Calculated properties

At the PBEsol level, monoclinic hafnium platinum tin sulfide HfPtSn2S8 (space group C2/m, #12) shows a computed E_g of 0.7 eV. According to HISS, chalcopyrite ZnSnAs2 (space group I-42d) has a computed E_g of 1.1 eV. In the lab, it shows a band gap of 0.7 eV (polycrystal, thermal gap from Arrhenius slope of high-temperature conductivity). At the HSE06 level, orthorhombic RuAg intermetallic (space group Pmma, #51) shows a computed E_g of 0.0 eV. At the HSE06 level, cubic copper tantalum sulfide (space group P-43m, #215) shows a computed E_g of 1.5 eV. In experiments on it, the band gap is 2.83 eV (powder, optical spectroscopy). At the BEEF-vdW level, triclinic hafnium zirconium oxide Hf3ZrO8 (space group P1, #1) shows a computed E_g of 4.0 eV. At the r²SCAN+rVV10 level, Cu4SnPbTe6 (space group Cm) shows a computed E_g of 0.0 eV. At the LDA level, Heusler HfNi2Al shows a computed E_g of 0.0 eV. In the lab, it shows a band gap of 0 eV (Heusler, a metal, no gap). According to HSE06, monoclinic Ca1 N1 Sb1 (space group P2_1/m, #11) has a computed E_g of 0.0 eV.